Computed values

Calculations on strontium lanthanum ruthenium silicide (SrLaRu₂Si₂) (space group P4mm, No. 99) with HSE06 yield a softest optical mode frequency at q = 0 (negative if unstable) of 97.77 cm⁻¹.
Calculations on C₂₀H₈N₂S₄ (space group P2₁, No. 4) with rVV10 yield a softest optical mode frequency at q = 0 (negative if unstable) of 19.22 cm⁻¹.
With PBEsol, we obtain for As₃BGa₄Sb₂ (space group Cm, No. 8) a softest optical mode frequency at q = 0 (negative if unstable) of 54.59 cm⁻¹.
Calculations on indium aluminum sulfide (InAlS₃) (space group P6₃/mmc, No. 194) (+2% (101̄0) biaxial strain, out-of-plane dimension fixed) with PBEsol yield a softest optical mode frequency at q = 0 (negative if unstable) of -75.44 cm⁻¹.
With SevenNet-0+D3(BJ) (machine-learned potential), we obtain for AsGa₂O₇PSr (space group R3, No. 146) a softest optical mode frequency at q = 0 (negative if unstable) of -55.76 cm⁻¹.
Calculations on CrFeIr₂ intermetallic (space group Pmmm, No. 47) with LDA yield a softest optical mode frequency at q = 0 (negative if unstable) of 113.7 cm⁻¹.
With PET-MAD-S 1.6 (machine-learned potential), we obtain for Mg4CdHgBe2Se8 (space group Pm) a softest optical mode frequency at q = 0 (negative if unstable) of 20.79 cm⁻¹.
Calculations on PtFePdNi intermetallic (space group P2/m, No. 10) with PBEsol yield a softest optical mode frequency at q = 0 (negative if unstable) of 74.11 cm⁻¹.
With vdW-DF2, we obtain for chromium rhodium sulfide (CrRh₂S₄) (space group Fd3̄m, No. 227) a softest optical mode frequency at q = 0 (negative if unstable) of 73.17 cm⁻¹.
With HSE12s, we obtain for ordered SrZnGe₀.₅Sn₀.₅ (space group P6̄m2, No. 187) a softest optical mode frequency at q = 0 (negative if unstable) of 66.86 cm⁻¹.
With r2SCAN, we obtain for Nb₄FeIr₃ intermetallic (space group I4/mmm, No. 139) a softest optical mode frequency at q = 0 (negative if unstable) of 85.91 cm⁻¹.
With rVV10, we obtain for C20H8I2Mn2O8S2 (space group P-1) a softest optical mode frequency at q = 0 (negative if unstable) of 38.93 cm⁻¹.
Calculations on CHf₄N (space group I4̄m2, No. 119) with MACE-MPA-0 (machine-learned potential) yield a softest optical mode frequency at q = 0 (negative if unstable) of 95.79 cm⁻¹.
As measured, unstrained Tl2SnCl6 (Fm-3m) has a refractive index of 1.886 (powder, at 589 nm, grain immersion in white light). With PBEsol, we obtain for thallium tin chloride (Tl₂SnCl₆) (space group Fm3̄m, No. 225) (ε_biax = +0.75% in the (001) plane) a softest optical mode frequency at q = 0 (negative if unstable) of -30.45 cm⁻¹, an ε∞ (isotropic average) of 4.023 and a zero-frequency electronic refractive index (directional average) of 2.006.
With SevenNet-l3i5 (machine-learned potential), we obtain for gallium zirconium oxide (Ga₂ZrO₅) (space group Cmcm, No. 63) a softest optical mode frequency at q = 0 (negative if unstable) of 31.84 cm⁻¹.
With MACE-MPA-0 (machine-learned potential), we obtain for Fe₄MnPd₂Ni intermetallic (space group P4/mmm, No. 123) a softest optical mode frequency at q = 0 (negative if unstable) of 104.8 cm⁻¹.
With HSE06, we obtain for Ba₄Sn intermetallic (space group I4/m, No. 87) a softest optical mode frequency at q = 0 (negative if unstable) of 41.39 cm⁻¹.
Calculations on ZnTaNi₂ intermetallic (space group P4/mmm, No. 123) with SevenNet-l3i5 (machine-learned potential) yield a softest optical mode frequency at q = 0 (negative if unstable) of 88.98 cm⁻¹.
Calculations on MnNi2Bi3S6 (space group C2/m) with PBEsol yield a softest optical mode frequency at q = 0 (negative if unstable) of 31.22 cm⁻¹.
Calculations on Ag3Mn3VTe8 (space group R-3m) with PBEsol yield a softest optical mode frequency at q = 0 (negative if unstable) of 22.21 cm⁻¹.
Calculations on Ti₆CoCu intermetallic (space group I4/mmm, No. 139) with SevenNet-l3i5 (machine-learned potential) yield a softest optical mode frequency at q = 0 (negative if unstable) of 100.6 cm⁻¹.
Calculations on Cs2LiNF6 (space group Fm-3m) (at 6 GPa) with PBEsol yield a softest optical mode frequency at q = 0 (negative if unstable) of -320.2 cm⁻¹.
With SevenNet-l3i5 (machine-learned potential), we obtain for ClGdLa₂O₄ (space group P4/mmm, No. 123) a softest optical mode frequency at q = 0 (negative if unstable) of -47.55 cm⁻¹.
Calculations on BrCl₅K₂V (space group I4mm, No. 107) with PET-OMat-S (machine-learned potential) yield a softest optical mode frequency at q = 0 (negative if unstable) of -32.07 cm⁻¹.